Calculated properties

Experimentally, InAs (F-43m) has a density of 5.667 g/cm³ (zincblende) and a cohesive energy of 3.08 eV per atom (with the zero-point energy taken out).
Task: estimate the r2SCAN+rVV10 result for zinc-blende indium arsenide.
Answer: density ρ 5.60 g/cm3, energy above the convex hull of competing phases -274 meV per atom and cohesion energy 3.21 eV per atom